* SrAu2 (space group P6/mmm, hexagonal): PBEsol volume 24.7 Å³ per atom [lab value: SrAu2 (Imma): volume 24.15 Å³/atom (diffraction)]
* BeMg2Se2Te (space group P3m1, trigonal): MACE-MPA-0 (machine-learned potential) volume 25.7 Å³ per atom
* KTaSe2 (space group P63/mmc): MACE-MPA-0 (machine-learned potential) shear modulus (Hill average) 34.81 GPa, Young's modulus (Hill average) 87.48 GPa, elastic constant C11 124.2 GPa, elastic constant C12 54.76 GPa, elastic constant C13 22.05 GPa, elastic constant C33 102.9 GPa
* lead nickelate (PbNiO3) (space group Pm-3m, cubic): HSE12s lowest optical phonon at the zone centre (negative if imaginary) -60.20 cm⁻¹
* HfZrNb2O8 (space group Cm, monoclinic): r2SCAN mean distance from the Nb site to its 6 nearest neighbours 2.067 Å
* HgGaAlSe3Te (space group P1, triclinic): N12 volume 27.5 Å³ per atom
* Sr3Pd7Cu2 (space group R-3m, rhombohedral), at p = 2.5 GPa: PBEsol volume 17.9 Å³ per atom
* LiYbAu2P2 (space group P-3m1, trigonal), using the LiYbCu2P2 cell parameters: r2SCAN calculated band gap 0.00 eV
* AgC5N6H3 (space group P21/c, monoclinic), -1.2% [001] uniaxial strain: PBEsol volume 10.8 Å³ per atom [lab value: unstrained AgC5N6H3 (P21/c): volume 10.72 Å³/atom (273 K, diffraction)]
* MnPt9Au2 (space group P4/mmm, tetragonal), under biaxial strain of -0.75% in the (100) plane: optB88-vdW density of states within about 0.4 eV of the Fermi level 0.937 states/eV per atom, spin polarisation near the Fermi level 7.12 %, largest spin moment on one atom 3.633 μB
* dichromium phosphide (Cr2P) (space group Fm-3m, cubic): LDA+U+SOC net moment 2.08 μB per atom
* Ga4Al4P5As3 (space group Pmm2, orthorhombic): PBEsol energy of formation -0.43 eV per atom
* YPt3B2 (space group P6/mmm, hexagonal), using the YRu3B2 cell parameters: BEEF-vdW density of states within about 0.2 eV of the Fermi level 0.610 states/eV per atom
* ZrTiPd2Si2 (space group R3m): LAK calculated smallest direct gap 1.468 eV
* IrCuHgGa (space group I-4m2, tetragonal): PBEsol density of states within about 0.2 eV of the Fermi level 0.368 states/eV per atom, mean Fermi velocity 6.363 10⁵ m/s
* N (space group Immm), at 3 GPa: HSE06+D3 calculated smallest direct gap 9.322 eV, median energy of the optical transitions 13.50 eV [lab value: N2 (Pa-3): optical gap 8.5 eV (film, 6 K, VUV absorption)]